First-principles data

| crystal | symmetry | system | functional | remark | result | experimental value |
|---|---|---|---|---|---|---|
| SrHgF<sub>3</sub> | R3c, No. 161 | - | GGA-PBE | - | average volume per atom 20 Å3/atom | - |
| Ba<sub>2</sub>SrTi<sub>3</sub>O<sub>9</sub> | Pm, No. 6 | -0.8% biaxial strain in the (001) plane | GGA-PBE | - | conduction-band effective mass 0.81 m_0 | - |
| Ti<sub>2</sub>PdZn | P4/mmm, No. 123 | -3% biaxial strain in the (001) plane | GGA-PBEsol | - | average volume per atom 15 Å3/atom | - |
| HfSnSi<sub>2</sub>O<sub>8</sub> | I-4m2, No. 119 | - | MACE-MPA-0 (machine-learned potential) | - | elastic stiffness c44 85.29 GPa | - |
| lead(II) bromide | P4<sub>2</sub>/mnm, No. 136 | -1% biaxial strain in the (001) plane | GGA-PBE | - | conduction-band effective mass 0.48 m_0 | - |
| In<sub>2</sub>GeSiO<sub>7</sub> | C2/m, No. 12 | C2/m order with 100% unlike pairs | revPBE | - | average volume per atom 13 Å3/atom | - |
| Sr<sub>3</sub>Hf<sub>2</sub>RuO<sub>9</sub> | P4/mmm, No. 123 | on the lattice of Sr3Ti2RuO9 | DFT-LDA | - | total magnetic moment per atom 0.0 μB per atom | - |
| Ti<sub>3</sub>NbO<sub>8</sub> | Immm, No. 71 | - | GGA-PBEsol | - | average volume per atom 11 Å3/atom | - |
| InAlO<sub>3</sub> | Pm-3m, No. 221 | - | DFT-LDA | doubtful: it includes the strain energy of another functional's geometry | formation energy per atom -2.1 eV/atom | - |
| titanium orthosilicate | Cmmm, No. 65 | +2% biaxial strain in the (001) plane | rigid-ion Morse (force field) | - | softest optical mode frequency at q = 0 (negative if unstable) 115.5 cm⁻¹ | - |
| NaAuC<sub>2</sub>N<sub>2</sub> | R-3, No. 148 | at 10 GPa | r²SCAN | - | calculated minimum vertical band gap 0.367 eV | - |
| Li<sub>2</sub>P<sub>3</sub> | C2/m, No. 12 | at 4.5 GPa | DFT-LDA | - | calculated VBM–CBM gap 0.7 eV | - |
| Cd<sub>3</sub>H<sub>4</sub>O<sub>5</sub> | P-3m1, No. 164 | - | DFT-LDA | - | formation energy per atom -1.2 eV/atom | - |
| Ti<sub>2</sub>WMoTe<sub>8</sub> | P-6m2, No. 187 | +1.6% uniaxial strain along [1-100] | rev-vdW-DF2 | - | average volume per atom 27 Å3/atom | - |
| WMoO<sub>6</sub> | - | ultrathin sheet | HSE | - | calculated minimum vertical band gap 1.889 eV | - |
| LiCo6B4 | P-6m2 | - | MACE-MPA-0 (machine-learned potential) | - | bulk elastic modulus 216 GPa | - |
| PdCuSnBi | P3m1, No. 156 | on the lattice of AuCuSnBi | WC | doubtful | mean magnitude of the group velocity on the Fermi surface 8.673 10⁵ m/s | - |
| Cs2ClBr | P4/mmm | - | GGA-PBE | - | cell parameter a 4.297 Å; unit-cell parameter c 8.610 Å; density 3.981 g cm⁻³; mean nearest-neighbour (NN) spacing 3.704 Å | - |
| NiFe | C2/m, No. 12 | -3% uniaxial strain along [010] | PW91 | - | total magnetic moment per atom 1.6 μB per atom | unstrained Fe0.5Ni0.5 (alloy, Fm-3m): saturation moment per atom = 1.69 μB (experimental value quoted from Swartzendruber et al.) |
| GeC7 | P-43m | - | GGA-PBE | - | m<sub>h</sub>* (harmonic average over directions) 0.351 m_0 | - |
| KAlZr<sub>2</sub>O<sub>6</sub> | P4/mmm, No. 123 | - | SCAN | - | conduction-band effective mass 0.38 m_0 | - |
| Mg<sub>4</sub>S<sub>3</sub>Te | Pm, No. 6 | +0.75% uniaxial strain along [010] | PW91 | - | conduction-band effective mass 0.23 m_0 | - |
| KSrAl<sub>7</sub>Ge | P4mm, No. 99 | - | PET-OMat-S (machine-learned potential) | - | average volume per atom 22 Å3/atom | - |
| In<sub>2</sub>AlP<sub>2</sub>Sb | Imm2, No. 44 | +2% uniaxial strain along [001], other dimensions held | PBE0@PBE | - | calculated VBM–CBM gap 1.4 eV | - |